Simulation summary

1. chalcopyrite magnesium germanium phosphide: MACE-MPA-0 (machine-learned potential) formation energy -0.3 eV/atom
2. rhombohedral Mo1 Ni1 O3 in R-3, no. 148, biaxial ε_∥ = -2%, (0001) plane: PET-OMat-S (machine-learned potential) (remark: doubtful: it relaxed to a cell whose proportions differ from the given one's by over 8%; without LO-TO splitting) highest zone-center phonon 623 cm-1
3. TaNb3 in P2/m, on the lattice of TaMo3: SCAN density of states within about 0.2 eV of the Fermi level 1.276 states/eV per atom
4. trigonal Hf2 Se6 Sn1 in P-3m1, no. 164, biaxial ε_∥ = +1%, (0001) plane: r2SCAN+D3(BJ) (remark: without LO-TO splitting) highest zone-center phonon 261 cm-1
5. hexagonal Bi1 K2 Na1 in P6_3/mmc, no. 194, biaxial ε_∥ = -1%, (0001) plane: r2SCAN+D3(BJ)-ATM volume 38 Å³/atom
6. trigonal As1 In3 Sb2 in P-3m1, no. 164: DFT-r2SCAN formation energy -0.1 eV/atom
7. tetragonal Nb2 S1 in P4/nmm, no. 129: GFN1-xTB (tight binding) (remark: doubtful: it relaxed to a cell whose proportions differ from the given one's by over 8%) lowest optical phonon at the zone centre (negative if imaginary) 53.24 cm⁻¹
8. CrCu3As2 in P-4m2: DFT-r2SCAN formation energy 0.0 eV/atom
9. orthorhombic Ir5 Si1 in Cmmm, no. 65: DFT-r2SCAN lowest optical phonon at the zone centre (negative if imaginary) 81.81 cm⁻¹
10. cubic CaF2 (calcium fluoride) in Fm-3m, no. 225, shear strain of +2.25% between the [001] and [110] directions: DFT-r2SCAN (remark: without LO-TO splitting) highest zone-center phonon 330 cm-1 [measured: unstrained CaF2 (fluorite, Fm-3m): highest zone-centre phonon = 323 cm⁻¹ (single crystal, 300 K, Raman spectroscopy)]
11. trigonal Al1 Si1 Te3 in P-31m, no. 162: rVV10 calculated band gap 0.9 eV
12. Pb3MgS4 in Amm2: DFT-r2SCAN calculated band gap 1.0 eV